First-principles data

Experiment gives CoFe0.5Al0.5 (Pm-3m) an ordered moment of 2.68 μB (film, 10 nm, for Fe, 300 K, XMCD sum rules). According to r2SCAN, AlCo2Fe [Fm-3m] has a near-Fermi-level density of states (DOS, window half-width ≈ 0.4 eV) of 0.358 states/eV per atom, a degree of spin polarisation around EF of 4.40 % and a largest local spin magnetic moment μ_spin of 2.898 μ_B.
At the HLE17 level, Sn2Mo3V3 [R-3] (periodic 2/2 multilayer) shows a near-Fermi-level density of states (DOS, window half-width ≈ 0.4 eV) of 0.751 states/eV per atom.
According to PBEsol, LaScZr2P4 [P2/m] (1 + 1 superlattice) has a near-Fermi-level density of states (DOS, window half-width ≈ 0.4 eV) of 0.379 states/eV per atom.
According to r2SCAN, Cu2PtAg [P2/m] (periodic 1/1 multilayer) has a near-Fermi-level density of states (DOS, window half-width ≈ 0.4 eV) of 0.342 states/eV per atom.
According to PBEsol, Co2Nb [Fd-3m] has a near-Fermi-level density of states (DOS, window half-width ≈ 0.4 eV) of 1.510 states/eV per atom.
According to OFR2, WTaS4 [R3m] (periodic 1/1 multilayer) has a near-Fermi-level density of states (DOS, window half-width ≈ 0.4 eV) of 0.342 states/eV per atom.
At the PBEsol level, TiZrHfN [Cm] (periodic 1/1 multilayer) shows a near-Fermi-level density of states (DOS, window half-width ≈ 0.4 eV) of 0.740 states/eV per atom.
At the HSE06 level, TiZrSi [Pma2] (periodic 2/2 multilayer) shows a near-Fermi-level density of states (DOS, window half-width ≈ 0.4 eV) of 0.605 states/eV per atom.